DFT results

| compound | symmetry | case | functional | result | measured |
|---|---|---|---|---|---|
| Hf2N3Nb2 | R-3m | spin polarization neglected | r²SCAN | atomic volume 12.5 Å³/atom | - |
| BeCl3Tl | Pnma | - | r²SCAN | atomic volume 25.4 Å³/atom | - |
| Bi2Li2Pd | P21/c | - | r²SCAN | formation energy -0.39 eV per atom | - |
| As2CdHf | P-4m2 | - | r²SCAN | bulk elastic modulus 63 GPa | - |
| BaLa2O8Th2 | R-3m | - | r²SCAN | magnetization M 0.00 μB per atom | - |
| Bi2O7Si2 | P-1 | - | HSE | theoretical minimum direct energy gap 4.92 eV | - |
| Cl3Mn | Fddd | - | GGA-PBE | site magnetic moment (max.) 3.38 μ_B; magnetic polarization J 0.00 T; E(lowest non-FM order) − E(FM) -54 meV per magnetic atom | - |
| AsPd2 | P63/mmc | - | r²SCAN | atomic volume 15.6 Å³/atom | AsPd2 (Cmc21): volume = 14.98 Å³/atom (diffraction) |
| KAsF6 | R-3 | - | DD-r2SCANH with spin-orbit coupling | theoretical electronic band gap 12.65 eV | - |
| Rh5SnTa2 | P4/mmm | - | GGA-PBE | formation energy -0.42 eV per atom | - |
| IrSn4 | I41/acd | - | r²SCAN | atomic volume 23.2 Å³/atom | volume = 22.66 Å³/atom (diffraction) |
| cubic antiperovskite AsMg3N | - | - | r2SCAN+rVV10 | density 3.64 g/cm³; energy relative to competing phases -49 meV per atom; cohesive energy per atom 3.58 eV per atom | - |
| rhombohedral La2MnNiO6 | R-3 | - | r2SCAN+rVV10 | density 7.08 g/cm³; cohesive energy per atom 6.30 eV per atom | - |
| MgMoO4 | P6422 | - | GGA-PBE | atomic volume 21.7 Å³/atom | MgMoO4 (C2/m): volume = 13.23 Å³/atom (293 K, diffraction) |
| CsIr2P2 | I4/mmm | - | GGA-PBEsol | magnetization M 0.00 μB per atom | - |
| Pt4Sn6Bi3Sb3 | R3 | - | r²SCAN | density 9.53 g/cm³; energy relative to competing phases 35 meV per atom; cohesive energy per atom 3.87 eV per atom; density of states at the Fermi level 0.32 per eV per atom | - |
| Ba2SnAs2Se6 | P-3 | - | r²SCAN | formation energy -1.02 eV per atom | - |
| ordered Sn0.5Ge0.5Se0.5S0.5 | P63mc | - | r2SCAN+rVV10 | formation energy -0.28 eV per atom | - |
| Al2CaP2 | P63/mmc | - | r²SCAN | formation energy -0.89 eV per atom | - |
| CdI3Na | Fmmm | - | HSE | theoretical minimum direct energy gap 4.16 eV; density 2.64 g/cm³; energy relative to competing phases 51 meV per atom | - |
| Ti2Cu5In | R-3m | - | r²SCAN | magnetization M 0.00 μB per atom | - |
| BrCl3CsZn | P1 | - | HSE | theoretical electronic band gap 3.50 eV | - |
| CaEu(CO3)2 | P21/m | - | r²SCAN | formation energy -2.39 eV per atom | - |
| RbGd2Cl7 | Cmmm | - | r²SCAN | atomic volume 31.3 Å³/atom | - |
| AgCr4FeS8 | F-43m | - | r²SCAN | atomic volume 18.2 Å³/atom | - |
| AsK2O5V | Pm | start: HSE06 | G0W0 from HSE06 | smallest direct quasiparticle gap from G0W0 on top of HSE06 3.71 eV; smallest vertical gap relative to the band gap Eg, both from HSE06-based G₀W₀ 0.00 eV | - |
| AgCrF5 | C2/c | - | r²SCAN | atomic volume 13.2 Å³/atom | - |
| Pd9Se | Cmmm | - | GGA-PBE | atomic volume 16.0 Å³/atom | - |
| Co2Rb5S5 | P21/m | - | r²SCAN | site magnetic moment (max.) 2.42 μ_B; magnetic polarization J 0.03 T; E(lowest non-FM order) − E(FM) -60 meV per magnetic atom | - |
| BBiF2O2 | P21 | - | HSE | theoretical electronic band gap 5.38 eV | - |
| Cu2Fe4O9Tl4 | C2 | element: Fe | PBEsol+U+V (U and V by linear response) | maximum local magnetic moment (PBEsol+U+V) 3.62 μ_B | - |
| orthorhombic perovskite F3HgK | - | - | r²SCAN | formation energy -2.17 eV per atom | - |